DFT results

## CsTaI6 in C2/m
DFT (r2SCAN) results
average volume per atom: 49 A^3/atom

## Pb4GeTe5 in R-3m
PET-OMat-S (machine-learned potential) results
average volume per atom: 34 A^3/atom

## Ta3Ni4 in I4/mmm
DFT (r2SCAN) results
average volume per atom: 14 A^3/atom

## Ni2PtAl3 in P3m1, +0.5% biaxial strain in the (10-10) plane
EAM (force field) results
average volume per atom: 14 A^3/atom

## Mn4Rh4Ir3RuSi4 in P-43m
DFT-PBEsol results
average volume per atom: 13 A^3/atom

## CoNiSn in F-43m
DFT-PBEsol results
remark: not the ground state
average volume per atom: 15 A^3/atom
experimental value: CoNiSn (P63/mmc): volume = 12.76 Å³/atom (diffraction)

## L21 ZrCo2Ga
DFT (r2SCAN) results
average volume per atom: 14 A^3/atom

## VPt3 in P63/mmc, spins alternating (0001) planes
DFT (r2SCAN) results
average volume per atom: 15 A^3/atom
experimental value: VPt3 (Pm-3m): volume = 14.49 Å³/atom (diffraction)

## PbHfS3 in R-3c
DFT (r2SCAN) results
average volume per atom: 23 A^3/atom
experimental value: PbHfS3 (Pnma): volume = 23.40 Å³/atom (diffraction)

## ordered Hf0.5Ti0.5O2 in Cmmm
BEEF-vdW results
average volume per atom: 12 A^3/atom

## Co4Pd in R-3m
DFT-PBEsol results
average volume per atom: 11 A^3/atom

## FePt4PdP in P4/mmm
SevenNet-0 (machine-learned potential) results
average volume per atom: 15 A^3/atom